First-principles data

Q: What does r2SCAN meta-GGA give for a neutral C vacancy in Zr2TaC [P63/mmc] (32-atom cell)?
A: The density of states within about 0.4 eV of the Fermi energy is 0.778 states/eV per atom.

Task: estimate the DFT (PBEsol) result for hexagonal Co5Cu [P-62m, no. 189].
Answer: a 4.262 angstrom and unit cell dimension c 4.002 angstrom

Measurements on FeCoMnNi (fcc, Fm-3m) find a saturation moment per atom of 0.19 μB (as-cast, not at 0 K).
Task: estimate the DFT (PBEsol) result for tetragonal FeCoMnNi [P4mm, no. 99].
Answer: magnetic moment per atom 2.16 Bohr magnetons per atom

Task: estimate the HSE06 hybrid DFT result for a freestanding sheet of rhombohedral GeSb2Se4 [R3m, no. 160] (number of layers: 1).
Answer: calculated minimum vertical band gap 0.621 eV

Task: estimate the revPBE result for orthorhombic V2NbTa2C5 [Immm, no. 71].
Answer: density of states within about 0.2 eV of the Fermi energy 0.440 states/eV per atom

Q: What does DFT (PBE) give for TiSiN2O [P21]?
A: The mass density is 2.769 g cm⁻³, the mean NN distance is 1.722 angstrom, the a is 5.623 angstrom, the unit-cell parameter b is 5.069 angstrom, the unit cell dimension c is 5.691 angstrom and the lattice angle β of the conventional cell is 117.5 °.

Q: What does DFT (PBEsol) give for monoclinic Mg2SnSiN4 [P2_1, no. 4]?
A: The static dielectric constant κ is 9.9.

Q: What does DFT (PBEsol) give for trigonal CdZnSeTe(11-20) [P3m1, no. 156] (6.4 Å slab)?
A: The ionization potential (IP) is 5.63 eV.

Q: What does r2SCAN meta-GGA give for Cu substituting for Li in LiHg3 [P63/mmc] (under +1.2% of biaxial strain in the (0001) plane, 1 in 6) (remark: doubtful: it includes the strain energy of another functional's geometry)?
A: The substitutional energy is 1.72 eV.

Q: What does DFT (PBEsol) give for tetragonal ordered BaTe0.5Se0.5 [P4/mmm, no. 123]?
A: The mass density is 5.138 g cm⁻³, the mean NN distance is 3.387 angstrom, the average distance d_avg from Te to the 6 nearest atoms is 3.388 angstrom and the average distance d_avg from Se to the 6 nearest atoms is 3.388 angstrom.

Task: estimate the DFT (PBEsol) result for rutile-type ruthenium dioxide(100) (8.9 Å slab).
Answer: mean NN distance 1.911 angstrom, slab thickness d between the centres of the outermost atoms 8.635 angstrom and closest atom–atom distance 1.890 angstrom

Task: estimate the MACE-MPA-0 (machine-learned potential) result for tetragonal Hf2ZrCN2 [I4/mmm, no. 139].
Answer: incompressibility 275 GPa

Q: What does r2SCAN meta-GGA give for CuZnSe2 [R3m]?
A: The density of states within about 0.4 eV of the Fermi energy is 0.484 states/eV per atom.

Experiment gives bulk AlN (wurtzite, P63mc) a band gap of 6.23 eV.
Q: What does HSE06@PBE give for layered hexagonal aluminum nitride(10-10) [P6_3/mmc, no. 194] (14.3 Å slab)?
A: The calculated band gap E_g is 2.87 eV.

Task: estimate the DFT (PBEsol) result for a neutral Mo vacancy in A15 Mo3Al [Pm-3n] (32-atom cell).
Answer: density of states within about 0.4 eV of the Fermi energy 0.554 states/eV per atom

As measured, GaP (P63mc) has a band gap of 2.19 eV (nanostructure, film, 10 K, photoluminescence excitation).
Q: What does MS2 give for wurtzite GaP [P63mc]?
A: The calculated minimum vertical band gap is 1.764 eV.

Q: What does PW91 give for InScO3 [R3c]?
A: The calculated band gap E_g is 2.78 eV.

Task: estimate the DFT (PBEsol) result for rhombohedral aluminum monoxycarbide(11-20) [R3m, no. 160] (9.7 Å slab) (remark: doubtful: the gap is so narrow that the bands may be crossed or inverted).
Answer: calculated minimum vertical band gap 0.073 eV

Q: What does DFT-LDA give for VMoN2 [P-6m2]?
A: The calculated band gap E_g is 0.00 eV.

Task: estimate the PET-OMAD-S (machine-learned potential) result for In3Al2GaN6 [P31m].
Answer: polycrystalline longitudinal sound velocity 6.514 km/s, v_t (polycrystal) 3.435 km/s and Debye characteristic temperature from elastic data 485.1 K

Task: estimate the AM05 result for tetragonal MnFe [P4/mmm, no. 123] (remark: doubtful: it includes the strain energy of another functional's geometry).
Answer: formation energy per atom 0.00 eV/atom

Q: What does PW91 give for a freestanding sheet of monoclinic NbWS4 [Pm, no. 6] (2L)?
A: The calculated band gap E_g is 0.00 eV.

Task: estimate the DFT (PBEsol) result for Cd substituting for In (next to 1 As and 3 Sb) in CuPt-ordered In2AsSb [R3m] (1 in 14).
Answer: density of states within about 0.4 eV of the Fermi energy 0.149 states/eV per atom

Q: What does PBE+D3(BJ) give for a Te dopant on a Br site (8-fold site) in tetragonal LuScO2Br2 [P4mm, no. 99] (site fraction 1/8)?
A: The calculated maximum gap around the Fermi energy is 2.076 eV and the calculated HOMO-LUMO energy gap ΔE_HL is 0.000 eV.

Q: What does DFT (PBE) give for tetragonal MoFeAl(100) [I4mm, no. 107] (4.2 Å slab) (remark: doubtful)?
A: The calculated band gap E_g is 0.00 eV.

Task: estimate the DFT (PBEsol) result for a freestanding sheet of cupric oxide.
Answer: density of states within about 0.4 eV of the Fermi energy 0.453 states/eV per atom

Q: What does PET-OMAD-S (machine-learned potential) give for alpha-tin monosulfide(010) (6.0 Å slab)?
A: The surface energy γ is 0.54 J m-2.

Task: estimate the r2SCAN meta-GGA result for orthorhombic ZrPtS4 [Imma, no. 74].
Answer: electron band mass 0.41 m_e

Task: estimate the DFT-LDA result for a neutral vacancy on the Se sublattice (next to 2 Ti and 1 Zr) in a sheet of ZrTiSnSe6 (supercell of 27 atoms).
Answer: work function Φ 5.34 eV

Q: What does DFT (PBE) give for the (100) surface of MoP2 [C2/m] (3.7 Å film)?
A: The mean NN distance is 2.439 angstrom, the slab thickness d between the centres of the outermost atoms is 1.859 angstrom and the closest atom–atom distance is 2.439 angstrom.

Q: What does DFT (PBEsol) give for orthorhombic ordered W0.5Mo1.5N [Imm2, no. 44]?
A: The volume per atom is 11.9 Å³ per atom.

Q: What does DFT (PBEsol) give for the (10-10) surface of Rb2LiRhCl6 [P-3m1] (17.9 Å film)?
A: The ionization potential (IP) is 5.18 eV.